formula  symmetry  system  method  remark  result  expt.
I1 O7 Sb5  P21/c, monoclinic  -  PBE0  -  calculated band gap 4.4 eV  optical gap = 3.3 eV (2MC, single crystal, 298 K, optical absorption edge)
B4 Li2 O7  I41cd, tetragonal  -  r²SCAN+D4  -  bulk modulus 43 GPa  -
BaMnO3  P63mc  -  r2SCAN  with HSE06's ε∞  highest phonon at Γ with LO-TO splitting 695 cm⁻¹  -
layered perovskite Sr2RuO4  I4/mmm, tetragonal  -  vdW-DF-cx  -  elastic constant C33 253 GPa; elastic constant C44 63.8 GPa; elastic constant C66 61.1 GPa  C33 = 257.2 GPa (tetragonal layered perovskite, single crystal, 4 K, resonant ultrasound spectroscopy), C44 = 65.7 GPa (300 K, resonant ultrasound spectroscopy), C66 = 65.5 GPa (tetragonal layered perovskite, single crystal, 4 K, resonant ultrasound spectroscopy)
wolframite-type FeWO4  -  -  r²SCAN+D4  -  lattice constant a 4.668 Å; lattice constant b 5.709 Å; lattice constant c 4.950 Å; cell angle β 89.17 degrees  a = 4.742, b = 5.722, c = 4.971 Å (synchrotron powder XRD, on the paper's own axes)
USi2  I41/amd  -  optB88-vdW  -  formation energy -0.3 eV/atom  formation enthalpy = -131 kJ/mol (direct-reaction calorimetry)
Cd2 O12 S3 Tl2  P213, cubic  -  LAK  -  lattice constant a 10.458 Å  a = 10.421 Å (295 K, diffraction)
bismuth manganese oxide (BiMnO3)  C2/c, monoclinic  -  r²SCAN+D3  -  spin moment of Mn 3.79 μB  BiMnO3 (monoclinic perovskite, C2): ordered moment = 3.2 μB (for Mn, 20 K, neutron powder diffraction)
B2 C1 Ni2 Y1  I4/mmm, tetragonal  -  PBEsol, Reuss's bound at 300 K, on the crystal relaxed again in that  -  bulk modulus 192 GPa  bulk modulus = 180 GPa (body-centred tetragonal borocarbide, single crystal, resonant ultrasound spectroscopy)
Cs2TlAgBr6  Fm-3m  on the r2SCAN+rVV10 structure  LAK  -  calculated band gap 0.0 eV  band gap = 0.95 eV (double perovskite, direct, parity-forbidden transition)
Fe2P-type Pd2Ge  -  -  r²SCAN+rVV10  -  formation energy -0.5 eV/atom  -
calcite-type MgCO3  -  -  PBE+D3  -  calculated band gap 5.1 eV  -
A15 Nb3Pb  Pm-3n, cubic  -  r2SCAN  -  formation energy 0.0 eV/atom  formation enthalpy = -41.6 kJ/mol (high-temperature direct synthesis calorimetry)
rutile FeF2  P42/mnm, tetragonal  -  r2SCAN  -  spin moment of Fe 3.40 μB  ordered moment = 4.05 μB (for Fe, at a low temperature)
orpiment (As2S3)  P21/c, monoclinic  on the r2SCAN+rVV10 structure  mBJ  -  calculated band gap 2.4 eV  band gap = 2.5 eV (monoclinic)
hcp Lu  -  -  r²SCAN0  -  isotropic shear modulus 42.8 GPa; isotropic Young's modulus 100 GPa; isotropic Poisson's ratio 0.168; elastic constant C11 109 GPa; elastic constant C12 34.6 GPa; elastic constant C13 9.2 GPa  shear modulus = 27.1 GPa (hcp, 300 K), Young's modulus = 68.4 GPa (hcp, 300 K), Poisson's ratio = 0.261 (polycrystal, 295 K), C11 = 86.2 GPa (single crystal), C12 = 32 GPa (single crystal, ultrasonic), C13 = 28 GPa (single crystal, ultrasonic)